{"compound": "monoclinic Al3Sc2YN6", "space_group": "P2/m, monoclinic", "method": "PBE", "E_form [eV atom⁻¹]": -1.3}
{"compound": "trigonal Cd2SSe", "space_group": "P3m1, trigonal", "method": "PBEsol", "E_form [eV atom⁻¹]": -0.6}
{"compound": "wurtzite MgO", "space_group": "P63mc, hexagonal", "method": "LDA", "remark": "doubtful: it includes the strain energy of another functional's geometry", "E_form [eV atom⁻¹]": -2.9, "experiment": "MgO (Fm-3m): formation enthalpy -601.7 kJ/mol (298 K, Kubaschewski thermochemical tables)"}
{"compound": "CdInS2Br", "space_group": "C2/m", "method": "PBE", "E_form [eV atom⁻¹]": -0.7}
{"compound": "CaNiPI", "space_group": "R3m", "method": "PET-OMat-S (machine-learned potential)", "remark": "doubtful: it includes the strain energy of another functional's geometry", "E_form [eV atom⁻¹]": -0.8}
{"compound": "orthorhombic SnInMg2", "space_group": "Cmmm, orthorhombic", "method": "PBEsol", "E_form [eV atom⁻¹]": -0.2}
{"compound": "cubic ZnMg3S4", "space_group": "P-43m, cubic", "method": "MACE-MPA-0 (machine-learned potential)", "E_form [eV atom⁻¹]": -1.3}
{"compound": "BaSrPb2O6", "space_group": "Imm2", "method": "AM05", "E_form [eV atom⁻¹]": -1.7}